When the tetragonal NbYO₄ (101) surface (I4₁/a) (slab thickness = 14.0 Å) is calculated with HSE06 (remark: doubtful: the cells may differ in a second way, such as a distortion that only some of them made, so their differences needn't come from the stated change), the computed direct band gap is 5.485 eV. Experimentally, bulk NbYO4 (monoclinic fergusonite, C2/c) has a band gap of 4.55 eV (powder, UV-vis diffuse reflectance).
When Cl substituting for Te in Sc2AsTe (R-3m) (1 in 7) is calculated with r²SCAN, the substitutional energy is -0.2 eV.
We ran rev-vdW-DF2 on the point defect Cl_S (site 4 of 4) in ordered PtS₀.₈Se₀.₆Te₀.₆ (P1) (1-in-8 replacement) (remark: doubtful: it includes the strain energy of another functional's geometry) and found that its substitutional energy is 0.1 eV.
We ran MACE-MPA-0 (machine-learned potential) on SrMgPdGe2 (I-4m2) and found that its lowest zone-centre optic mode frequency (negative when imaginary) is 64.10 cm-1.
We ran r²SCAN on the neutral point defect V_Mo (site 1 of 5) in Mo₁₁W (Immm) (24-atom supercell, W-rich conditions) and found that its formation energy is 3.3 eV.
When the Zn₃FeSc₄ (110) surface (P4/mmm) (slab thickness = 6.8 Å) is calculated with r²SCAN, the density of states within about 0.2 eV of the Fermi energy is 0.815 states/eV per atom, the spin polarization near E_F is -10.53 % and the max. atomic spin moment m_s is 2.714 μ_B.
When the Cu₂AuRh (110) surface (P4/mmm) (slab thickness = 5.8 Å) is calculated with TM (remark: doubtful: it includes the strain energy of another functional's geometry), the specific surface energy is 2.1 J m⁻².
We ran SevenNet-0 (machine-learned potential) on the YHOSe (010) surface (P2₁/m) (slab thickness = 11.8 Å) and found that its specific surface energy is 0.6 J m⁻².
We ran HSE06+D3 on a 2D sheet of ordered W₀.₅Mo₀.₅S₂ (Pc) (1L nanosheet) and found that its computed VBM–CBM gap is 2.4 eV. Experiment gives W0.5Mo0.5S2 (alloy, P63/mmc) an optical gap of 1.87 eV (1 layer, reflectance contrast at room temperature).
We ran HSE06 on the point defect Se_As in AlGaNAs (P222₁) (1-in-8 replacement) and found that its substitutional energy is -0.8 eV.
We ran rVV10 on Sn₂Hf₃S₇Se₃ (P3m1) and found that its computed largest energy gap near the Fermi level is 0.326 eV and its computed energy gap between occupied and unoccupied states is 0.326 eV.
We ran PBEsol on the neutral point defect Ta_Sr in TaNiSr₂O₆ (I4/m) (calculated in a cell of 40 atoms) and found that its density of states within about 0.4 eV of the Fermi energy is 0.241 states/eV per atom, its spin polarization near E_F is 23.37 %, its total magnetization of the cell is 7 μ_B and its max. atomic spin moment m_s is 1.355 μ_B.
We ran r²SCAN on the AlHg₂AgS₄ (100) surface (I4̄2m) (slab thickness = 8.6 Å) and found that its valence band maximum below the vacuum level is 6.5 eV.
When the neutral point defect Si_Ta (site 2 of 2) in TiTa₂Si₃C₆ (P3m1) (calculated in a cell of 36 atoms) is calculated with r²SCAN, the average outward displacement of the defect's nearest neighbors is -0.160 Å and the largest displacement of a host atom is 0.235 Å.
We ran r2SCAN+rVV10 on SnNi₇ (Fm3̄m) and found that its density of states within about 0.4 eV of the Fermi energy is 0.950 states/eV per atom, its spin polarization near E_F is -62.37 % and its max. atomic spin moment m_s is 0.888 μ_B.
When CrMo₂Nb₃N₆ (C2/m) is calculated with PBEsol+DMFT (remark: not the ground state), the long-time d-shell moment in the paramagnet (maximum over sites) is 0.872 μ_B, the max. d-shell μ_inst is 2.051 μ_B and the mass enhancement m*/m is 1.458.